Calculated properties

Crystal & Symmetry & System & experiment & Functional & Remark & Result \\
\hline
TcLaKO4 & P4/nmm & - & - & r2SCAN & - & V/N 15.2 Å3/atom \\
AuLuGe & Pnma & - & - & r2SCAN & - & volumetric mass density 12.66 g/cm^3; energy relative to competing phases 33 meV per atom; cohesive energy per atom 4.67 eV/atom; Fermi-level density of states 0.12 per eV per atom \\
Cs2NaMoF6 & Fm-3m & - & - & HSE06 & - & calculated band gap E_g 4.52 eV \\
MgKSb & P4/nmm & - & volume 31.65 Å³/atom (diffraction) & rev-vdW-DF2 & - & V/N 31.5 Å3/atom \\
Sr3Co2O6 & Imm2 & - & - & r2SCAN+U & - & volumetric mass density 5.29 g/cm^3; energy relative to competing phases 13 meV per atom \\
V2F7 & P2/c & - & - & r2SCAN+D4 & - & V/N 13.2 Å3/atom \\
PtC2O2Cl2 & Cmcm & gap: HSE06, wavelength: 589, thickness: 500 & - & an independent-particle absorption spectrum (r2SCAN+D4, shifted to HSE06's gap) & - & Abbe number 20.7 \\
BN & P6_3mc & - & BN (hexagonal, P63/mmc): band gap 6.4 eV (approximate) & r2SCAN & - & calculated band gap E_g 3.00 eV \\
CrMnSe2Br & Pnma & - & - & r2SCAN & - & V/N 22.6 Å3/atom \\
MnSbO4 & P-1 & - & - & PBE & - & net magnetization 0.00 Bohr magnetons per atom \\
antiperovskite InSc3C & - & - & - & PBEsol & - & V/N 18.2 Å3/atom \\
RuMn2Br7 & C2/m & - & - & r2SCANh & - & r²SCANh bandgap E_g 1.54 eV; E_g,dir − E_g (r2SCANh) 0.00 eV \\
Fe3B & I-42m & - & - & PBE & - & V/N 9.6 Å3/atom \\
OsReThP2 & P4/nmm & - & - & r2SCAN & - & volumetric mass density 13.15 g/cm^3; cohesive energy per atom 6.48 eV/atom; Fermi-level density of states 0.523 per eV per atom \\
cubic antiperovskite BiBa3N & - & - & - & r2SCAN+rVV10 & - & net magnetization 0.00 Bohr magnetons per atom \\
PaTh3O8 & Cmmm & - & - & r2SCAN & - & V/N 14.5 Å3/atom \\
FeClF2 & C222_1 & - & - & r2SCAN+U & - & net magnetization 0.00 Bohr magnetons per atom \\
YLi2RbF6 & P2_1 & - & - & r2SCAN & - & incompressibility 54 GPa \\
CuAgTl2Te2 & Pmn2_1 & - & - & HSE06 & - & calculated band gap E_g 1.01 eV \\
Zn2CuSc4Ce3 & P4/mmm & - & - & PBE & - & V/N 21.5 Å3/atom \\
SmKCs2Cl6 & Fm-3m & - & - & HSE06 & 4f levels left out & calculated E_g^dir 6.53 eV \\
Li2S2 & Pnma & - & - & r2SCAN & - & heat of formation -1.06 eV/atom \\
AlGaTe3 & Cc & - & - & r2SCAN+rVV10 & - & volumetric mass density 5.04 g/cm^3; energy relative to competing phases 8 meV per atom; cohesive energy per atom 3.30 eV/atom \\
MnClF & P2_1/c & - & - & r2SCAN+U & - & net magnetization 0.00 Bohr magnetons per atom \\
ordered Ga0.25Al0.75N & Pmn2_1 & - & - & Slack's formula on r2SCAN's elastic constants & - & phonon thermal conductivity at T = 300 K (Slack model) 26.5 W/m·K \\
Ni11Fe4S16 & I-42m & - & - & r2SCAN & - & heat of formation -0.43 eV/atom \\
double perovskite OsFeCa2O6 & P2_1/c & - & - & r2SCAN & - & heat of formation -2.25 eV/atom \\
InPdCa & P-62m & - & - & r2SCAN & - & shear modulus of elasticity 24 GPa; Young's modulus 65 GPa \\
CuCr2Te2SeCl & Ima2 & - & - & r2SCAN & - & volumetric mass density 5.39 g/cm^3; energy relative to competing phases 79 meV per atom; cohesive energy per atom 3.37 eV/atom; Fermi-level density of states 0.04 per eV per atom \\
Li2Ni3O5 & C2/m & - & - & r2SCAN+U & - & volumetric mass density 5.28 g/cm^3; Fermi-level density of states 0.177 per eV per atom \\
KBiS2 & R-3m & - & band gap 1.55 eV (powder, diffuse reflectance) & HSE06+D3 & - & calculated band gap E_g 2.17 eV \\
RhNiLa2O6 & P2_1/c & double counting: following, kelvin: 600 & - & PBEsol+DMFT at 600 K & - & relative spectral weight of the magnetic ions at the poorer edge of that gap 63 % \\